Calculated properties

| Formula | Symmetry | System | Functional | Remark | Result | expt. |
|---|---|---|---|---|---|---|
| Ni3Cu3Sn2 | Pm | uniaxially strained by -3% along [100], zero transverse strain | DFT (PBE) | - | mean NN distance 2.546 Å; minimum first-shell distance around Cu 2.517 Å; longest Cu bond length in the first coordination shell 2.793 Å | - |
| α-germanium monotelluride | R3m | - | DFT-LDA | without LO-TO splitting | highest optical phonon frequency at Γ 139 cm-1 | highest zone-centre phonon 123 cm⁻¹ (Raman) |